Simulation summary

Within PET-OMat-S (machine-learned potential), O4WZn (space group P2/c) is found to have an atomic volume of 11.6 Å³/atom. As measured, it has a volume of 11.03 Å³/atom (diffraction).
ZrCrN2 (space group P4/mmm) was studied in r²SCAN, where its theoretical bandgap energy equals 0.00 eV.